Calculations on Ga<sub>3</sub>Al<sub>3</sub>PAs<sub>5</sub> (No. 156) with GFN1-xTB (tight binding) yield a polycrystalline shear modulus in the Voigt-Reuss-Hill approximation of 30.79 GPa, an E<sub>VRH</sub> of 79.41 GPa, a C11 of 108.6 GPa, a C12 of 46.98 GPa, a C13 of 31.60 GPa and a C33 of 128.9 GPa.

With PBEsol, we obtain for Li<sub>2</sub>MnSnS<sub>4</sub> (No. 121) a volume per atom of 21 A^3/atom.

With HSE06@PBE, we obtain for Ca<sub>3</sub>MgF<sub>8</sub> (No. 65) (biaxial ε<sub>∥</sub> = -2%, (010) plane) a calculated lowest direct bandgap of 8.880 eV.

With rigid-ion Morse (force field), we obtain for GeSi<sub>2</sub>O<sub>6</sub> (No. 5) (biaxial ε<sub>∥</sub> = -1%, (001) plane) a volume per atom of 13 A^3/atom.

Calculations on Ba2ZrTiO6 (Fm-3m) (+1% uniaxial strain along [001]) with rigid-ion Morse (force field) yield a strain energy per atom of 0.757 meV/atom and a σ (uniaxial, tension positive) of 1.740 GPa.

With PET-OMat-S (machine-learned potential), we obtain for CdZn<sub>2</sub>P<sub>2</sub> (No. 111) an E<sub>form</sub> of 0.0 eV/atom.

Calculations on KTaO<sub>2</sub>S (No. 123) (pressure: 20 GPa) with LDA yield a calculated lowest direct bandgap of 0.792 eV.

With LDA, we obtain for rock-salt HfN a density of electronic states g(E) within roughly 0.2 eV on either side of the Fermi level of 0.308 states/eV per atom and a Fermi velocity averaged over the Fermi surface of 10.85 10⁵ m/s.

Calculations on AgAl<sub>3</sub> (No. 123) (biaxial ε<sub>∥</sub> = -2%, (001) plane) with PBE yield a half-trace of the in-plane stress tensor (compression negative) of -4.104 GPa.

Calculations on ordered Cd<sub>0.875</sub>Zn<sub>0.125</sub>S (No. 156) with PET-OMat-S (machine-learned potential) yield a volume per atom of 25 A^3/atom.

Calculations on YLuV<sub>2</sub>O<sub>8</sub> (No. 119) (biaxial ε<sub>∥</sub> = +3%, (001) plane) with PBE yield a strain energy per atom of 14.84 meV/atom and a half-trace of the in-plane stress tensor (compression negative) of 5.774 GPa.

With PBEsol, we obtain for wurtzite InN (No. 186) (+1.5% strain along [1-100], no Poisson relaxation) (remark: without LO-TO splitting) a highest Γ-point phonon frequency of 550 1/cm. In experiments on InN (F-43m), the highest zone-centre phonon is 457 cm⁻¹ (film, Raman scattering).

Calculations on LaTi<sub>2</sub>BiO<sub>6</sub> (No. 155) (biaxial ε<sub>∥</sub> = +0.8%, (0001) plane) with PBEsol yield a volume per atom of 12 A^3/atom.

Calculations on PrBi<sub>2</sub>O<sub>4</sub>I (No. 123) (pressure: 16 GPa) with PET-OMat-S (machine-learned potential) yield a volume per atom of 17 A^3/atom. In experiments on PrBi2O4I (P4/mmm) at ambient pressure, the volume is 18.94 Å³/atom (diffraction).

Calculations on TaW<sub>6</sub> (No. 139) (biaxial ε<sub>∥</sub> = +1.5%, (001) plane) with PBE yield a relative change in the (001) interplanar spacing of -1.105 %.

Calculations on a freestanding sheet of ZrVP<sub>2</sub>Cl<sub>2</sub> (using the ZrVAs<sub>2</sub>Cl<sub>2</sub> cell parameters) with AM05 (remark: doubtful) yield an E<sub>vac</sub> − E<sub>F</sub> of 4.9 eV.

With PBE0@PBE, we obtain for ordered In<sub>0.5</sub>Ga<sub>0.5</sub>Se (No. 187) a calculated lowest direct bandgap of 1.740 eV.

Calculations on TiAl<sub>5</sub> (No. 164) with PBE yield a density of electronic states g(E) within roughly 0.4 eV on either side of the Fermi level of 0.547 states/eV per atom.

Calculations on rock-salt NaBr (No. 225) with PBE yield a volume per atom of 27 A^3/atom. As measured, it has a volume of 26.65 Å³/atom (305 K, diffraction).

With SCAN, we obtain for GaIn3N4 (P3m1) (+5.4% shear strain between [11-20] and [0001]) a strain energy per atom of 6.861 meV/atom and a τ of 2.836 GPa.

With MACE-MPA-0 (machine-learned potential), we obtain for SnPbSi<sub>6</sub> (No. 160) a volume per atom of 24 A^3/atom.

Calculations on TiMo (No. 65) with optB88-vdW yield a density of electronic states g(E) within roughly 0.2 eV on either side of the Fermi level of 1.161 states/eV per atom and a Fermi velocity averaged over the Fermi surface of 4.594 10⁵ m/s.

Calculations on AuCu<sub>2</sub> (No. 139) (ε_[110] = -0.5%, uniaxial) with PBE yield a volume per atom of 14 A^3/atom.

With PET-OMat-S (machine-learned potential), we obtain for Li<sub>3</sub>NiC<sub>4</sub> (No. 71) a compression modulus of 69 GPa.